Computed values

melilite-type Ca₂ZnGe₂O₇ / r2SCAN (remark: without LO-TO splitting) / ω_max(Γ): 858 1/cm
wolframite-type ScTaO₄ in P2/c / r2SCAN (remark: without LO-TO splitting) / ω_max(Γ): 828 1/cm
CaZrV₂O₈ in I-4m2 / r2SCAN (remark: without LO-TO splitting) / ω_max(Γ): 921 1/cm
zircon-type ScVO4 in I41/amd / r2SCAN (remark: without LO-TO splitting) / ω_max(Γ): 938 1/cm [experiment: highest zone-centre phonon 914.2 cm⁻¹ (powder, Raman)]